Calculated properties

- U₃As₂N₃ (space group P3m1): r²SCAN (remark: the magnetic order is undecided) maximum local moment m_max 1.14 Bohr magnetons, volume magnetization μ0M 0.00 T, magnitude of the spin polarization at the Fermi level 0.0 %, FM stabilisation energy against the most favourable competing order -2 meV per magnetic atom
- LuMg₂Cr₃S₈ (space group R-3m): r²SCAN maximum local moment m_max 2.80 Bohr magnetons, volume magnetization μ0M 0.00 T, FM stabilisation energy against the most favourable competing order -3 meV per magnetic atom
- UPtB₄ (space group Cmmm): r²SCAN maximum local moment m_max 1.79 Bohr magnetons, volume magnetization μ0M 0.00 T, magnitude of the spin polarization at the Fermi level 0.0 %, FM stabilisation energy against the most favourable competing order -13 meV per magnetic atom
- Mn4FeCo2Pt (space group P4/nmm): r²SCAN maximum local moment m_max 3.97 Bohr magnetons, volume magnetization μ0M 0.00 T, magnitude of the spin polarization at the Fermi level 0.0 %, FM stabilisation energy against the most favourable competing order -125 meV per magnetic atom
- KMnO₂ (space group P2₁/m): r2SCAN+U+rVV10 maximum local moment m_max 3.30 Bohr magnetons, volume magnetization μ0M 0.00 T, FM stabilisation energy against the most favourable competing order -54 meV per magnetic atom
- Co₅Ni₃ (space group P6₃/mmc): r²SCAN maximum local moment m_max 2.02 Bohr magnetons, volume magnetization μ0M 1.56 T, magnitude of the spin polarization at the Fermi level 74 %, FM stabilisation energy against the most favourable competing order 111 meV per magnetic atom
- NaCr₂O₃ (space group R-3m): r²SCAN maximum local moment m_max 2.88 Bohr magnetons, volume magnetization μ0M 0.00 T, magnitude of the spin polarization at the Fermi level 0.0 %, FM stabilisation energy against the most favourable competing order -107 meV per magnetic atom
- Fe₃Se₄ (space group Pmm2): GGA-PBE maximum local moment m_max 2.20 Bohr magnetons, volume magnetization μ0M 0.00 T, magnitude of the spin polarization at the Fermi level 0.0 %; vs experiment: Fe3Se4 (monoclinic, NiAs type with ordered vacancies, C2/m): saturation magnetisation = 0.101 T (single crystal, 90 K, torque); Fe3Se4 (monoclinic, pseudo NiAs type, C2/m): ordered moment = 2.27 μB (powder, for Fe, 4.2 K, Fe(2) site, 4(i), neutron diffraction)
- ZrTiBi (space group I4/mmm): r²SCAN maximum local moment m_max 0.10 Bohr magnetons, volume magnetization μ0M 0.02 T, magnitude of the spin polarization at the Fermi level 8 %, FM stabilisation energy against the most favourable competing order 1 meV per magnetic atom
- Sr₂Co₂O₅ (space group Pm): r2SCAN+U maximum local moment m_max 2.92 Bohr magnetons, volume magnetization μ0M 0.00 T, magnitude of the spin polarization at the Fermi level 75 %, FM stabilisation energy against the most favourable competing order -38 meV per magnetic atom; vs experiment: SrCoO2.5 (Ima2): ordered moment = 3.12 μB (for Co, give or take 0.13, the larger of two, on the octahedral site, at 10 K, by neutron diffraction, on a powder)
- colquiriite-type LiCaCoF₆: r²SCAN maximum local moment m_max 3.12 Bohr magnetons, volume magnetization μ0M 0.00 T
- K₂Cr₃SbO₈ (space group P2₁/c): r2SCAN+U maximum local moment m_max 2.45 Bohr magnetons, volume magnetization μ0M 0.00 T, FM stabilisation energy against the most favourable competing order -5 meV per magnetic atom
- CaMnZnSb₂ (space group P-3m1): r²SCAN maximum local moment m_max 4.23 Bohr magnetons, volume magnetization μ0M 0.00 T, magnitude of the spin polarization at the Fermi level 0.0 %, FM stabilisation energy against the most favourable competing order -234 meV per magnetic atom
- beta-Fe₂O(PO₄) (space group I4₁/amd): r2SCAN+rVV10 maximum local moment m_max 3.72 Bohr magnetons, volume magnetization μ0M 0.00 T, magnitude of the spin polarization at the Fermi level 0.0 %, FM stabilisation energy against the most favourable competing order -86 meV per magnetic atom; vs experiment: Fe2O(PO4) (Pnma): ordered moment = 4.22 μB (for Fe, the larger of two iron sites, at 12.1 K)
- U₂RuC₂ (space group I4/mmm): r²SCAN maximum local moment m_max 0.88 Bohr magnetons, volume magnetization μ0M 0.00 T, magnitude of the spin polarization at the Fermi level 0.0 %
- RbRu2O5F (space group I41md): HSE maximum local moment m_max 1.34 Bohr magnetons, volume magnetization μ0M 0.00 T
- Zn2MnGa2N5 (space group P1): r2SCAN+rVV10 maximum local moment m_max 1.60 Bohr magnetons, volume magnetization μ0M 0.00 T, FM stabilisation energy against the most favourable competing order -6 meV per magnetic atom
- TaFeGe (space group Amm2): r²SCAN maximum local moment m_max 2.32 Bohr magnetons, volume magnetization μ0M 0.00 T, magnitude of the spin polarization at the Fermi level 0.0 %, FM stabilisation energy against the most favourable competing order -83 meV per magnetic atom
- LaMn2Al2 (space group I4/mmm): r²SCAN maximum local moment m_max 3.72 Bohr magnetons, volume magnetization μ0M 0.00 T, magnitude of the spin polarization at the Fermi level 0.0 %, FM stabilisation energy against the most favourable competing order -221 meV per magnetic atom
- Ba₂CrF₆ (space group P4/mbm): r²SCAN maximum local moment m_max 2.85 Bohr magnetons, volume magnetization μ0M 0.00 T, FM stabilisation energy against the most favourable competing order -34 meV per magnetic atom
- Gd₃NiSi₂ (space group Pnma): r²SCAN (remark: the magnetic order is undecided) maximum local moment m_max 7.16 Bohr magnetons, volume magnetization μ0M 1.93 T, magnitude of the spin polarization at the Fermi level 49 %; vs experiment: net moment = 3.6 μB/atom (by magnetisation measurements, on an annealed sample)
- CsGdTe₄ (space group P4/nbm): r²SCAN maximum local moment m_max 7.07 Bohr magnetons, volume magnetization μ0M 0.00 T, FM stabilisation energy against the most favourable competing order -3 meV per magnetic atom
- Cu₇O₈ (space group Fm-3m): r²SCAN maximum local moment m_max 0.64 Bohr magnetons, volume magnetization μ0M 0.07 T, magnitude of the spin polarization at the Fermi level 16 %, FM stabilisation energy against the most favourable competing order 0.9 meV per magnetic atom
- Mn₂TlSbTe (space group P3m1): r²SCAN maximum local moment m_max 4.27 Bohr magnetons, volume magnetization μ0M 0.00 T, FM stabilisation energy against the most favourable competing order -229 meV per magnetic atom